Simulation summary

Q: What does PET-MAD-S 1.6 (machine-learned potential) give for Zn2SeTe [R3m]?
A: The volume is 25.6 Å³/atom.

Q: What does r²SCAN give for NaCl-type SnS?
A: The volume is 24.4 Å³/atom.
Experiment gives SnS (Fm-3m) a volume of 24.39 Å³/atom (diffraction).

Task: estimate the PBEsol result for In3P2As [Imm2].
Answer: volume 26.3 Å³/atom

Q: What does PBEsol+D3(BJ) give for AgAuF4 [I4/mcm]?
A: The volume is 14.0 Å³/atom.
Experiment gives it a volume of 15.12 Å³/atom (diffraction).

Task: estimate the SevenNet-l3i5+D3(BJ) (machine-learned potential) result for 1T-SnSSe.
Answer: volume 24.5 Å³/atom

Q: What does PET-OMAD-S (machine-learned potential) give for TiSb2 [I4/mcm]?
A: The volume is 21.0 Å³/atom.
Measurements on TiSb2 (I4/mcm) find a volume of 21.42 Å³/atom (293 K, diffraction).

Task: estimate the PBE result for PdNiGeSi [Pmn21].
Answer: volume 14.5 Å³/atom

Task: estimate the MACE-MPA-0 (machine-learned potential) result for Pd2Ni5IrSi8 [Cm].
Answer: volume 13.1 Å³/atom

Task: estimate the MACE-MPA-0 (machine-learned potential) result for zinc-blende GaBi [F-43m].
Answer: volume 32.5 Å³/atom

Task: estimate the PET-OMat-S (machine-learned potential) result for HfZrTiN3 [Imm2].
Answer: volume 11.2 Å³/atom

Q: What does MACE-MPA-0 (machine-learned potential) give for B2 ScRh [Pm-3m]?
A: The volume is 16.8 Å³/atom.
In the lab, it shows a volume of 16.45 Å³/atom (diffraction).

Q: What does MACE-MPA-0 (machine-learned potential) give for ZrGe [P6_3/mmc] (remark: doubtful: it relaxed to a cell whose proportions differ from the given one's by over 8%)?
A: The volume is 20.5 Å³/atom.